Simulation summary

[GGA-PBEsol] TiC2O6 [C222] (remark: without LO-TO splitting): top optical phonon = 1228 cm⁻¹
[WC] hcp Co [P63/mmc]: density of states within about 0.2 eV of the Fermi level = 0.893 states/eV per atom, mean Fermi velocity = 3.581 10⁵ m/s, spin polarisation near the Fermi level = -63.95 %, largest spin moment on one atom = 1.683 μB [observed: ordered moment = 1.71 μB (powder, for Co)]
[MACE-MPA-0 (machine-learned potential)] YCuOS [Pmm2, #25], +2.4% (001) biaxial strain (remark: without LO-TO splitting): top optical phonon = 362 cm⁻¹
[GGA-PBEsol] HfNiGeSi [Pmn21, #31]: density of states within about 0.2 eV of the Fermi level = 0.319 states/eV per atom
[r²SCAN] BST 50/50 [P4/mmm, #123]: mean electron mass = 0.62 electron masses
[r²SCAN] AlGaO3 [R3c, #161]: hole mass (harmonic mean over directions) = 1.497 m_e
[MACE-MPA-0 (machine-learned potential)] Zr2CB [P4/mmm, #123]: energy of formation = -0.61 eV per atom
[GGA-PBE] Cd2Hg3Se2Te3 [Imm2, #44], +3% biaxial strain in (001), no Poisson relaxation: energy relative to the unstrained cell = 14.85 meV/atom, mean in-plane stress, positive in tension = 2.154 GPa
[GGA-PBEsol] TiCrN2 [P4/mmm, #123], +2.4% biaxial strain in (110), no Poisson relaxation: net moment = 0.63 μB per atom
[PBE+D3(BJ)] AlB3N4 [Pmm2]: lattice constant a = 2.641 Å, lattice constant b = 6.326 Å, lattice constant c = 4.714 Å, density = 2.434 g/cm³, mean distance to the nearest neighbour = 1.501 Å
[DFT-LDA] Hf3Ag3Sn2 [P4mm, #99]: volume = 18.9 Å³ per atom
[GGA-PBE] CdHgSTe [P3m1], +1% uniaxial strain along [0001]: energy relative to the unstrained cell = 0.489 meV/atom, uniaxial stress, positive in tension = 0.562 GPa
[mBJ] Cd4ZnTe5 [R3m]: mean electron mass = 0.15 electron masses
[HSE06@PBE] CdSn5O6 [Cm, #8]: calculated smallest direct gap = 2.022 eV
[GFN1-xTB (tight binding)] Co4GeSi3 [R3, #146], -1% (10-10) biaxial strain: energy relative to the unstrained cell = 2.166 meV/atom, mean in-plane stress, positive in tension = -3.003 GPa
[GGA-PBEsol] elpasolite caesium silver bismuth bromide, -2.4% biaxial strain in (001), no Poisson relaxation: mean distance to the nearest neighbour = 2.936 Å, shortest distance from Cs to its first shell of neighbours = 3.861 Å, longest distance from Cs to its first shell of neighbours = 3.909 Å